| Crystal | Space group | System | Method | Remark | Result | experiment |
|---|---|---|---|---|---|---|
| B6P | R-3m | - | GGA-PBEsol | - | mean electronic relative permittivity 7.626; long-wavelength refractive index (mean over directions) 2.761; birefringence (extraordinary less ordinary index) 0.001 | refractive index = 2.8 (at 589 nm, in the basal plane, 300 K) |
| hafnium tantalum selenide HfTaSe₄ | P2/m | - | PBE+D3(BJ) | - | mean spacing of the layers 6.086 Å | - |
| cubic antiperovskite Sr₃PbO | - | neutral vacancy on the Pb sublattice, calculated in a cell of 40 atoms | GGA-PBEsol | doubtful: the moment doesn't fit the electron count, so bands are partly filled on this k-mesh | net spin moment of the cell 1.498 μB; largest spin moment on one atom 0.016 μB | - |
| Fe-Pt-Pd compound Fe₂PtPd | Pmmm | - | EAM (force field) | - | volume 13.0 Å³/atom | - |
| BiSb3Te6 | R3m | - | PBE+D3(BJ) | - | lattice constant a 4.303 Å; lattice constant c 59.58 Å | - |
| K₃B₂Ta₃O₁₂ | P6̄2m | - | GGA-PBEsol | - | volume 13.1 Å³/atom | volume = 13.02 Å³/atom (diffraction) |
| Cd₆SeS₅ | P31m | - | r²SCAN+rVV10+SOC | doubtful: it includes the strain energy of another functional's geometry | energy of mixing from CdSe and CdS in the P63mc structure 1.725 meV/atom | - |
| cubic zirconium carbide | - | Y dopant on a Zr site, 1 out of 16 | GGA-PBEsol | - | substitution energy 1.79 eV | - |
| Mg₃CTe | Pm3̄m | neutral H interstitial, calculated in a cell of 35 atoms | GGA-PBEsol | - | largest shift of a host atom 0.221 Å | - |
| Au-Ag compound Au₄Ag | - | thin (001)-oriented layer, approx. thickness: 7 Å, orientation: {110} (parent cubic basis), substitution: Pt for outermost Au | GGA-PBE | - | calculated band gap 0.00 eV | - |
| Zr3Si2 | - | (100) film, about 11 Å thick, with C for the outermost Si | LDA | - | density of states within about 0.2 eV of the Fermi level 0.731 states/eV per atom | - |
| zirconium dodecaboride (001) surface | Fm3̄m | film 7.4 angstroms in thickness | GGA-PBEsol | - | surface energy 4.04 J/m2 | - |